DFT results

Formula & Symmetry & experiment & Functional & Result \\
\hline
lithium bismuthide & P6$_3$/mmc & - & PBEsol & lowest zone-centre optic mode frequency (negative when imaginary) 37.93 cm^-1 \\
L12 TiIr$_3$ & - & volume 14.21 Å³/atom (diffraction) & BEEF-vdW & volume per atom 14.6 Å³ per atom \\